DFT results

Q: What does r²SCAN shifted to the HSE06 gap give for La8Ga2Ti2O19 (Pm)?
A: The refractive index at long wavelengths is 1.96, the electronic permittivity is 3.86, the refractive index at 589 nm is 2.01, the birefringence at long wavelengths is 0.013, the birefringence at 589 nm is 0.016 and the Abbe number is 33.

Task: estimate the r²SCAN+U+rVV10 shifted to the HSE06 gap result for CdMn2Cl6 (P-31m).
Answer: refractive index at long wavelengths 1.83, electronic permittivity 3.34, refractive index at 589 nm 1.86, birefringence at long wavelengths 0.048, birefringence at 589 nm 0.051 and Abbe number 40

Q: What does r²SCAN+U+rVV10 shifted to the HSE06 gap give for Bi1 Br5 Mn1 (C2/c, no. 15)?
A: The refractive index at long wavelengths is 2.16, the electronic permittivity is 4.68, the refractive index at 589 nm is 2.36, the birefringence at long wavelengths is 0.148, the birefringence at 589 nm is 0.312 and the onset of direct absorption at 1 per μm is 2.63 eV.

Q: What does r²SCAN shifted to the HSE06 gap give for Ag2 Ge1 Hg1 S4 (Pc, no. 7)?
A: The refractive index at long wavelengths is 2.60, the electronic permittivity is 6.75, the refractive index at 589 nm is 2.84, the birefringence at long wavelengths is 0.053, the birefringence at 589 nm is 0.119 and the onset of direct absorption at 1 per μm is 1.59 eV.

Q: What does r²SCAN shifted to the HSE06 gap + spin-orbit coupling give for Rb3K2AuBi2 (R-3m)?
A: The refractive index at long wavelengths is 2.81, the electronic permittivity is 7.88, the refractive index at 589 nm is 3.28, the birefringence at long wavelengths is 0.714, the birefringence at 589 nm is 0.783 and the onset of direct absorption at 1 per μm is 1.10 eV.

Task: estimate the r²SCAN shifted to the HSE06 gap result for wurtzite-derived orthorhombic ZnSnN2 (Pna21, no. 33).
Answer: refractive index at long wavelengths 2.53, electronic permittivity 6.41, refractive index at 589 nm 2.61, birefringence at long wavelengths 0.033, birefringence at 589 nm 0.082 and onset of direct absorption at 1 per μm 1.38 eV

Task: estimate the r²SCAN shifted to the HSE06 gap result for C1 Ca1 F1 O3 Rb1 (P-6m2, no. 187).
Answer: refractive index at long wavelengths 1.55, electronic permittivity 2.41, refractive index at 589 nm 1.56, birefringence at long wavelengths 0.103, birefringence at 589 nm 0.109 and Abbe number 71

Task: estimate the r²SCAN+rVV10 shifted to the HSE06 gap result for CrAsS3 (Pnma).
Answer: refractive index at long wavelengths 3.07, electronic permittivity 9.40, refractive index at 589 nm 3.61, birefringence at long wavelengths 0.136, birefringence at 589 nm 0.236 and onset of direct absorption at 1 per μm 1.98 eV

Task: estimate the r²SCAN+rVV10 shifted to the HSE06 gap result for Au3 In1 Te4 Ti1 (P-43m, no. 215).
Answer: refractive index at long wavelengths 3.49, electronic permittivity 12.1, refractive index at 589 nm 5.18, onset of direct absorption at 1 per μm 1.77 eV, theoretical onset above band gap 0.15 eV and onset of direct absorption at 10 per μm 1.82 eV

Task: estimate the r²SCAN+rVV10 shifted to the HSE06 gap result for Fr2SbCl5 (I4mm).
Answer: refractive index at long wavelengths 1.81, electronic permittivity 3.28, refractive index at 589 nm 1.86, birefringence at long wavelengths 0.109, birefringence at 589 nm 0.130 and Abbe number 24

Q: What does r²SCAN+rVV10 shifted to the HSE06 gap give for Mg5 Se4 Te1 (P3m1, no. 156)?
A: The refractive index at long wavelengths is 2.14, the electronic permittivity is 4.58, the refractive index at 589 nm is 2.24, the birefringence at long wavelengths is 0.023, the birefringence at 589 nm is 0.030 and the onset of direct absorption at 1 per μm is 3.45 eV.

Task: estimate the r²SCAN shifted to the HSE06 gap result for Ge6 N14 Sr17 (P-1, no. 2).
Answer: refractive index at long wavelengths 2.83, electronic permittivity 8.04, refractive index at 589 nm 2.66, birefringence at long wavelengths 0.153, birefringence at 589 nm 0.734 and onset of direct absorption at 1 per μm 0.93 eV

Task: estimate the r²SCAN+rVV10 shifted to the HSE06 gap result for C24H30Ho2O18P6 (P-1, no. 2).
Answer: refractive index at long wavelengths 1.70, electronic permittivity 2.88, refractive index at 589 nm 1.73, birefringence at long wavelengths 0.180, birefringence at 589 nm 0.204 and Abbe number 32

Q: What does r²SCAN shifted to the HSE06 gap give for Eu2B5O9(OH)·H2O (P1, no. 1)?
A: The refractive index at long wavelengths is 1.66, the electronic permittivity is 2.76, the refractive index at 589 nm is 1.68, the birefringence at long wavelengths is 0.031, the birefringence at 589 nm is 0.031 and the Abbe number is 40.

Task: estimate the r²SCAN shifted to the HSE06 gap + spin-orbit coupling result for beta-BiB3O6.
Answer: refractive index at long wavelengths 1.91, electronic permittivity 3.63, refractive index at 589 nm 1.95, birefringence at long wavelengths 0.052, birefringence at 589 nm 0.060 and Abbe number 31
As measured, BiB3O6 (C2) has a refractive index of 1.7585 (single crystal, least principal value). As measured, BiB3O6 (monoclinic, C2) has an electronic permittivity of 2.9 (single crystal, along b, 300 K, polarized IR reflectivity).

Task: estimate the r²SCAN+rVV10 shifted to the HSE06 gap result for Ga2 S2 Te2 Zn1 (C2, no. 5).
Answer: refractive index at long wavelengths 2.69, electronic permittivity 7.23, refractive index at 589 nm 2.97, birefringence at long wavelengths 0.112, birefringence at 589 nm 0.197 and onset of direct absorption at 1 per μm 2.44 eV

Task: estimate the r²SCAN shifted to the HSE06 gap result for Gd6TcO12 (R-3).
Answer: refractive index at long wavelengths 2.23, electronic permittivity 4.97, refractive index at 589 nm 2.32, birefringence at long wavelengths 0.055, birefringence at 589 nm 0.042 and onset of direct absorption at 1 per μm 1.70 eV

Task: estimate the r²SCAN shifted to the HSE06 gap result for Li2 Se4 Si1 Sr1 (I-42m, no. 121).
Answer: refractive index at long wavelengths 2.25, electronic permittivity 5.06, refractive index at 589 nm 2.35, birefringence at long wavelengths 0.026, birefringence at 589 nm 0.032 and Abbe number 17

Task: estimate the r²SCAN+U shifted to the HSE06 gap result for Mo1 O6 Sr2 Ta1 (Fm-3m, no. 225).
Answer: refractive index at long wavelengths 2.30, electronic permittivity 5.29, refractive index at 589 nm 2.51, onset of direct absorption at 1 per μm 2.80 eV, theoretical onset above band gap 1.44 eV and onset of direct absorption at 10 per μm 2.89 eV

Task: estimate the r²SCAN+U shifted to the HSE06 gap result for Fe2(CO3)3 (R3).
Answer: refractive index at long wavelengths 1.81, electronic permittivity 3.28, refractive index at 589 nm 1.88, birefringence at long wavelengths 0.003, birefringence at 589 nm 0.007 and Abbe number 14

Q: What does r²SCAN+rVV10 shifted to the HSE06 gap give for K2 Na1 Se4 U1 (P2/m, no. 10)?
A: The refractive index at long wavelengths is 2.31, the electronic permittivity is 5.31, the refractive index at 589 nm is 2.54, the birefringence at long wavelengths is 0.303, the birefringence at 589 nm is 0.439 and the onset of direct absorption at 1 per μm is 2.00 eV.

Task: estimate the r²SCAN+U shifted to the HSE06 gap result for Mg2 O6 Ta1 V1 (P21/m, no. 11).
Answer: refractive index at long wavelengths 2.06, electronic permittivity 4.26, refractive index at 589 nm 2.12, birefringence at long wavelengths 0.065, birefringence at 589 nm 0.082 and Abbe number 23

Q: What does r²SCAN+U shifted to the HSE06 gap give for Ca2UMoO6 (R3)?
A: The refractive index at long wavelengths is 2.18, the electronic permittivity is 4.76, the refractive index at 589 nm is 2.33, the birefringence at long wavelengths is 0.006, the birefringence at 589 nm is 0.004 and the onset of direct absorption at 1 per μm is 2.68 eV.

Task: estimate the r²SCAN+rVV10 shifted to the HSE06 gap result for Ba1 In2 S2 Se2 (Cccm, no. 66).
Answer: refractive index at long wavelengths 2.34, electronic permittivity 5.45, refractive index at 589 nm 2.47, birefringence at long wavelengths 0.210, birefringence at 589 nm 0.255 and Abbe number 12

Task: estimate the r²SCAN+rVV10 shifted to the HSE06 gap result for HgS (Pmn21).
Answer: refractive index at long wavelengths 2.92, electronic permittivity 8.50, refractive index at 589 nm 3.34, birefringence at long wavelengths 0.258, birefringence at 589 nm 0.459 and onset of direct absorption at 1 per μm 1.50 eV
Experimentally, HgS (cinnabar, P3121) has a refractive index of 2.854 (at 589 nm) and a size of the birefringence of 0.359 (at 589 nm). Experimentally, HgS (β, cubic, F-43m) has an electronic permittivity of 11.3.

Q: What does r²SCAN+rVV10 shifted to the HSE06 gap give for Ag1 Cl2 K1 (Cmcm, no. 63)?
A: The refractive index at long wavelengths is 1.74, the electronic permittivity is 3.03, the refractive index at 589 nm is 1.77, the birefringence at long wavelengths is 0.045, the birefringence at 589 nm is 0.046 and the Abbe number is 30.

Q: What does r²SCAN+rVV10 shifted to the HSE06 gap give for C18H12Br2O2 (P21)?
A: The refractive index at long wavelengths is 2.01, the electronic permittivity is 4.03, the refractive index at 589 nm is 2.20, the birefringence at long wavelengths is 0.551, the birefringence at 589 nm is 0.783 and the Abbe number is 4.4.

Q: What does r²SCAN shifted to the HSE06 gap give for Cd2 O3 Zn1 (Imm2, no. 44)?
A: The refractive index at long wavelengths is 2.27, the electronic permittivity is 5.18, the refractive index at 589 nm is 2.17, the birefringence at long wavelengths is 0.035, the birefringence at 589 nm is 0.033 and the onset of direct absorption at 1 per μm is 1.27 eV.

Q: What does r²SCAN+U shifted to the HSE06 gap give for K4 O12 Ti1 U3 (I4/mmm, no. 139)?
A: The refractive index at long wavelengths is 2.08, the electronic permittivity is 4.34, the refractive index at 589 nm is 2.15, the birefringence at long wavelengths is 0.009, the birefringence at 589 nm is 0.011 and the Abbe number is 21.

Q: What does r²SCAN+rVV10 shifted to the HSE06 gap give for C6H5Br3Se (C2/c, no. 15)?
A: The refractive index at long wavelengths is 2.37, the electronic permittivity is 5.62, the refractive index at 589 nm is 2.87, the birefringence at long wavelengths is 0.600, the birefringence at 589 nm is 1.195 and the onset of direct absorption at 1 per μm is 2.45 eV.

Q: What does r²SCAN+U+rVV10 shifted to the HSE06 gap give for Br8 Mn3 Tl2 (C2/m, no. 12)?
A: The refractive index at long wavelengths is 1.97, the electronic permittivity is 3.88, the refractive index at 589 nm is 2.03, the birefringence at long wavelengths is 0.071, the birefringence at 589 nm is 0.084 and the Abbe number is 22.

Task: estimate the r²SCAN shifted to the HSE06 gap result for Li3 Np2 Rh1 Se6 (C2/m, no. 12).
Answer: refractive index at long wavelengths 3.03, electronic permittivity 9.18, refractive index at 589 nm 2.61, birefringence at long wavelengths 0.610, birefringence at 589 nm 0.202 and onset of direct absorption at 1 per μm 1.28 eV